Simulation summary

crystal, space group, case, method, volume [Å³ per atom], lab value
yttrium manganese tin silicide (YMn2SnSi), I4mm, uniaxial [110] strain of +1%, DFT (PBEsol), 17.5, -
D019 Ti3In, P63/mmc, -0.5% uniaxial strain along [1-100], r2SCAN meta-GGA, 18.0, -
BeCP2, I-42d, -, PET-OMat-S (machine-learned potential), 19.3, -
Mo2NbSnS8, Amm2, -0.8% uniaxial strain along [001], rVV10, 20.4, -
MoNi5, P-62m, at 15 GPa, OFR2, 10.5, -
Ta3N5, Cmcm, -0.5% biaxial strain in the (100) plane, DFT (PBEsol), 12.6, unstrained Ta3N5 (Cmcm): volume 12.73 Å³/atom (diffraction)
scandium aluminum gallium nitride (Sc5AlGaN7), R3m, -, MACE-MPA-0 (machine-learned potential), 10.8, -
GaBPAs, Pmm2, -, DFT (PBEsol), 16.6, -
yttrium ruthenium platinum silicide (Y2RuPt3Si4), P-4m2, -, r2SCAN meta-GGA, 16.9, -
W-Ru-Ti compound W3Ru4Ti, I4/mmm, -, r2SCAN meta-GGA, 14.8, -
lithium ytterbium copper phosphide (LiYbCu2P2), P-3m1, -, r2SCAN meta-GGA, 14.7, -
yttrium cobalt ruthenium germanide (YCoRuGe2), I-4m2, -, MACE-MPA-0 (machine-learned potential), 17.1, -